Simulation summary

When Sc4KAs3Te2 in R-3m, rhombohedral is calculated with DFT (r2SCAN), the volume is 24.7 Å³/atom. When LaMg2Ru in Cmcm is calculated with DFT (r2SCAN), the volume is 23.2 Å³/atom. When Mn11ScGe11O36B in P1, triclinic is calculated with hybrid DFT (HSE06), the volume is 11.9 Å³/atom. We ran DFT (r2SCAN) on Ru2Ta in I4/mmm, tetragonal and found that its volume is 15.4 Å³/atom. When Nb2CoAl3 in R-3m is calculated with DFT (r2SCAN), the volume is 14.8 Å³/atom. We ran DFT (r2SCAN) on Ni2Th in Cmmm, orthorhombic (NM calculation) and found that its volume is 18.1 Å³/atom. In the lab, Ni2Th (P6/mmm) shows a volume of 17.34 Å³/atom (diffraction). When Cs2CuNbTe4 in Fddd is calculated with DFT (r2SCAN), the volume is 40.7 Å³/atom. We ran hybrid DFT (HSE06) on Al2Cr4O9 in P-3c1 and found that its volume is 9.2 Å³/atom.